DFT results

Rb2BiSbF8 (P21) was studied in r2SCAN, where its volume equals 17.0 Å³/atom.
Y2GaPb5 (P4/mmm) was studied in r2SCAN, where its volume equals 27.1 Å³/atom.
Within r2SCAN, Heusler Ru2TiSn (Fm-3m) is found to have a volume of 15.3 Å³/atom.
Y5Ru2O12 (C2/m) was studied in r2SCAN, where its volume equals 13.1 Å³/atom.
Within r²SCAN+rVV10, DyTcB2 (Pnma) is found to have a volume of 12.5 Å³/atom.
Within r2SCAN, MnB (I41/amd) is found to have a volume of 8.4 Å³/atom. In experiments on MnB (Pnma), the volume is 8.58 Å³/atom (diffraction).
Within r2SCAN, ScO (Fm-3m) is found to have a volume of 11.0 Å³/atom.
Within r2SCAN, RbTlAl2O4 (R3) is found to have a volume of 15.2 Å³/atom.
Within r2SCAN, Ti4Be5Si3 (P2) is found to have a volume of 11.7 Å³/atom.
Within r²SCAN+rVV10, CsFeAlH6 (C2/m) (NSP calculation) is found to have a volume of 13.9 Å³/atom.
Within r2SCAN, Cu37Ga9Si6 (R3m) is found to have a volume of 12.2 Å³/atom.
LaZn13 (Fm-3c) was studied in r2SCAN, where its volume equals 15.6 Å³/atom.